Computed values

We ran HSE on monoclinic Na$_{2}$GeSe$_{3}$ (space group P2$_{1}$/c, No. 14) and found that its cell volume per atom is 27.4 Å3/atom.
When tetragonal ordered Ga$_{0.2}$Al$_{0.8}$Sb (space group I$\bar{4}$, No. 82) is calculated with r²SCAN+rVV10, the cell volume per atom is 29.0 Å3/atom.
We ran r²SCAN+rVV10 on monoclinic Ga$_{5}$As$_{3}$Se$_{3}$ (space group Cm, No. 8) and found that its cell volume per atom is 23.5 Å3/atom.
When orthorhombic silver niobium selenide AgNb$_{2}$Se$_{4}$ (space group Pmc2$_{1}$, No. 26) is calculated with r²SCAN+rVV10, the cell volume per atom is 22.7 Å3/atom.
We ran r²SCAN+U on triclinic magnesium iron tin oxide MgFeSn$_{2}$O$_{6}$ (space group P1, No. 1) and found that its cell volume per atom is 11.5 Å3/atom.
When tetragonal tantalum vanadium oxide TaVO$_{4}$ (space group I4$_{1}$md, No. 109) is calculated with r²SCAN, the cell volume per atom is 11.1 Å3/atom.
We ran r²SCAN on B27 hafnium monoboride and found that its cell volume per atom is 12.9 Å3/atom.
We ran r²SCAN on Ta2BS (space group P63/mmc) and found that its cell volume per atom is 14.0 Å3/atom.
When triclinic strontium niobium oxide Sr$_{6}$Nb$_{2}$O$_{11}$ (space group P1, No. 1) is calculated with r²SCANh, the cell volume per atom is 15.3 Å3/atom.
We ran r²SCAN on orthorhombic AlZnSbTe (space group Pmm2, No. 25) and found that its cell volume per atom is 29.1 Å3/atom.
We ran r²SCAN on tetragonal Ba-Au-Ga compound BaAu$_{3}$Ga$_{4}$ (space group P4/mmm, No. 123) and found that its cell volume per atom is 21.5 Å3/atom.
Experiment gives KZnAs (P63/mmc) a volume of 26.43 Å³/atom (diffraction). When KZnAs (space group P63/mmc) is calculated with r²SCAN+rVV10, the cell volume per atom is 25.7 Å3/atom.
We ran r²SCAN on orthorhombic yttrium copper gallium germanide Y$_{2}$CuGaGe$_{2}$ (space group Imm2, No. 44) and found that its cell volume per atom is 20.0 Å3/atom.
When half-Heusler RhScTe is calculated with r²SCAN, the cell volume per atom is 20.6 Å3/atom.
We ran r²SCAN on tetragonal Tc-Al compound Tc$_{2}$Al (space group I4/mmm, No. 139) and found that its cell volume per atom is 13.9 Å3/atom.
Measurements on NaMnCl3 (R-3) find a volume of 23.36 Å³/atom (diffraction). We ran r²SCAN+U on ilmenite-type sodium manganese trichloride and found that its cell volume per atom is 23.4 Å3/atom.
We ran r²SCAN on tetragonal sodium iridium oxide Na$_{4}$IrO$_{5}$ (space group I4, No. 79) and found that its cell volume per atom is 12.2 Å3/atom.
We ran r²SCAN on monoclinic GaSiO$_{3}$ (space group C2/c, No. 15) and found that its cell volume per atom is 11.2 Å3/atom.
Measurements on CdS (P63mc) find a volume of 25.12 Å³/atom (diffraction). We ran HSE on hexagonal cadmium sulphide and found that its cell volume per atom is 25.5 Å3/atom.
In experiments on CuNbO3 (C2/m), the volume is 13.54 Å³/atom (diffraction). When monoclinic copper niobium oxide CuNbO$_{3}$ (space group C2/m, No. 12) is calculated with r²SCAN+U+rVV10, the cell volume per atom is 13.3 Å3/atom.
We ran r²SCAN+U on Cu$_{2}$GaO$_{5}$B ludwigite and found that its cell volume per atom is 9.6 Å3/atom.
We ran HSE06+D3 on CuSbS3 (space group R-3) and found that its cell volume per atom is 19.5 Å3/atom.
We ran HSE06+D3 on monoclinic barium bismuth oxide BaBi$_{2}$O$_{4}$ (space group C2/m, No. 12) and found that its cell volume per atom is 18.2 Å3/atom.
When rhombohedral calcium iridium fluoride CaIrF$_{6}$ (space group R$\bar{3}$, No. 148) is calculated with r²SCAN, the cell volume per atom is 14.9 Å3/atom.
We ran r²SCAN on tetragonal Mn-Ni compound Mn$_{3}$Ni (space group P$\bar{4}$m2, No. 115) and found that its cell volume per atom is 13.0 Å3/atom.
When orthorhombic PbSrGeO$_{4}$ (space group P2$_{1}$2$_{1}$2$_{1}$, No. 19) is calculated with HSE, the cell volume per atom is 15.8 Å3/atom.
We ran r²SCAN on trigonal lithium scandium arsenide Li$_{3}$ScAs$_{2}$ (space group P$\bar{3}$m1, No. 164) and found that its cell volume per atom is 16.0 Å3/atom.
We ran r²SCAN+rVV10 on zinc-blende MgSe (space group F-43m) and found that its cell volume per atom is 26.0 Å3/atom.
Measurements on Cu2O(SO4) (C2/m) find a volume of 11.94 Å³/atom (diffraction). We ran r²SCAN on Cu2O(SO4) (space group C2/m) and found that its cell volume per atom is 11.9 Å3/atom.
When Ba2SrUO6 (space group Fm-3m) is calculated with r²SCAN, the cell volume per atom is 17.7 Å3/atom.
When orthorhombic ruthenium germanide Ru$_{2}$Ge (space group Pnma, No. 62) is calculated with r²SCAN, the cell volume per atom is 13.8 Å3/atom.
We ran r²SCAN on hexagonal zirconium tin nitride Zr$_{5}$Sn$_{3}$N (space group P6$_{3}$/mcm, No. 193) and found that its cell volume per atom is 19.9 Å3/atom.